Computed values

Hf₃Ge₃N₈ (space group R3) | revTPSS (remark: doubtful: it includes the strain energy of another functional's geometry) | E_form -0.62 eV per atom
ferroelectric lithium tantalate | GGA-PBEsol (remark: doubtful: it includes the strain energy of another functional's geometry) | E_form -2.78 eV per atom [experiment: formation enthalpy -1416 kJ/mol (rhombohedral, powder, 298 K, oxide melt solution calorimetry with thermochemical cycle)]
L12 In₃Y | r²SCAN+rVV10 (remark: doubtful: it includes the strain energy of another functional's geometry) | E_form -0.56 eV per atom
RuTaZr₂O₈ (space group Imm2) | GGA-PBEsol | E_form -2.72 eV per atom
ordered W₀.₅Mo₀.₅Te₂ (space group P-6m2) | rev-vdW-DF2 | E_form -0.15 eV per atom
Li₂Sb₂SeS₃ (space group Pm) | PW91 | E_form -0.69 eV per atom
NiFeSi₄ (space group R-3m) | GGA-PBE | E_form -0.35 eV per atom
defect chalcopyrite ZnGa2Te4 (space group I-4) | PET-OMAD-S (machine-learned potential) | E_form -0.33 eV per atom